We ran SevenNet-0 (machine-learned potential) on dicalcium ruthenate [Cmce] (+1.5% axial strain in the [010] direction) and found that its volume is 12.9 Å³/atom. Measurements on unstrained Ca2RuO4 (Pbca) find a volume of 12.69 Å³/atom (diffraction).
We ran r2SCAN meta-GGA on cubic CsO₄Cl and found that its volume is 20.2 Å³/atom. Experimentally, it has a volume of 21.01 Å³/atom (diffraction).
We ran rigid-ion Morse (force field) on ilmenite-type zinc metagermanate (-1% axial strain in the [11̄00] direction) and found that its volume is 9.7 Å³/atom.
We ran MACE-MPA-0 (machine-learned potential) on MnCoF₂Cl₂ [Cmmm] and found that its volume is 17.7 Å³/atom.
When Ge₂ZrSiO₆ [Pmm2] is calculated with DFT (PBEsol), the volume is 12.1 Å³/atom.
When MgScCH [P4/mmm] is calculated with DFT (PBE), the volume is 11.7 Å³/atom.
When BaAl₂ZrO₆ [R32] (at a pressure of 4.5 GPa) is calculated with DFT (PBEsol), the volume is 10.6 Å³/atom.
We ran DFT-LDA on Fe₅Ni₃ [Cmmm] (under biaxial strain of +2.4% in the (100) plane) (remark: doubtful) and found that its volume is 10.5 Å³/atom.
We ran DFT (PBEsol) on In4AlP5 [Cm] and found that its volume is 24.3 Å³/atom.
We ran DFT (PBE) on ordered Mg₀.₅Zn₀.₅O [P3m1] and found that its volume is 12.3 Å³/atom.
When In2Ga2P3As [Pmm2] (+1% uniaxial strain along [100]) is calculated with PET-OMAD-S (machine-learned potential), the volume is 23.4 Å³/atom.
We ran revPBE on beta-lithium aluminide [Fd3̄m] and found that its volume is 16.4 Å³/atom.
When NaCsGeCl6 [F-43m] is calculated with CHGNet 0.3.0 (machine-learned potential), the volume is 31.3 Å³/atom.
We ran r2SCAN+D3(BJ)-ATM on NbSiO4 [Cmmm] and found that its volume is 9.6 Å³/atom.
We ran PET-OMAD-S+D3(BJ) (machine-learned potential) on Hf₃SSe₅ [P3m1] (at a pressure of 4 GPa) and found that its volume is 20.6 Å³/atom.
When AsGa₂AlN₄ [P4̄m2] (at a pressure of 6 GPa) is calculated with r2SCAN+D4, the volume is 11.6 Å³/atom.
We ran DFT (PBE) on rock-salt scandium arsenide [Fm3̄m] (under biaxial strain of +1% in the (001) plane) and found that its volume is 21.0 Å³/atom. Experimentally, unstrained ScAs (Fm-3m) has a volume of 20.39 Å³/atom (diffraction).
We ran rigid-ion Morse (force field) on ZnSiO3 [R32] (-1% biaxial strain in the (0001) plane) and found that its volume is 8.8 Å³/atom. Experimentally, unstrained ZnSiO3 (C2/c) has a volume of 11.05 Å³/atom (diffraction).
We ran DFT (PBEsol) on GeSi3O8 [C2/m] (+0.5% biaxial strain in the (100) plane) and found that its volume is 8.3 Å³/atom.
When NiAs-type titanium arsenide [P6₃/mmc] (under biaxial strain of +0.8% in the (0001) plane) is calculated with PET-MAD-S 1.6 (machine-learned potential), the volume is 17.9 Å³/atom.
When MgCd₂Zn₃O₆ [Cm] is calculated with DFT (PBEsol), the volume is 13.2 Å³/atom.
We ran rSCAN on Ga3AlN4 [P-43m] (+1% uniaxial strain along [111]) and found that its volume is 11.4 Å³/atom.
We ran MACE-MPA-0+D3(BJ) (machine-learned potential) on hafnium silicate [P3̄m1] and found that its volume is 22.7 Å³/atom. Measurements on HfSiO4 (I41/amd) find a volume of 10.73 Å³/atom (diffraction).
When ZrV₂N₃ [Immm] is calculated with MACE-MPA-0 (machine-learned potential), the volume is 10.0 Å³/atom.
We ran GFN1-xTB (tight binding) on anatase titanium dioxide (+1.2% axial strain in the [001] direction) and found that its volume is 10.2 Å³/atom. As measured, unstrained TiO2 (I41/amd) has a volume of 12.01 Å³/atom (diffraction).
When Zn₂HfSiO₆ [R3] is calculated with WC, the volume is 10.0 Å³/atom.
We ran DFT-LDA on ReW₂O₉ [P3̄m1] and found that its volume is 13.5 Å³/atom.
When Lu₃NbO₇ [Cmcm] is calculated with DFT (PBE), the volume is 12.5 Å³/atom.
When niobium iron antimonide half-Heusler is calculated with MACE-MPA-0+D3(BJ) (machine-learned potential), the volume is 16.7 Å³/atom.
When ordered In₀.₅Al₀.₅Sb [P3m1] is calculated with DFT (PBEsol), the volume is 31.9 Å³/atom.
We ran DFT (PBEsol) on Nb4VSe8 [P63/mmc] (at 4 GPa) and found that its volume is 18.8 Å³/atom.
We ran PET-OMat-S (machine-learned potential) on VCoSi [F4̄3m] and found that its volume is 13.3 Å³/atom. In the lab, VCoSi (Pnma) shows a volume of 12.23 Å³/atom (293 K, diffraction).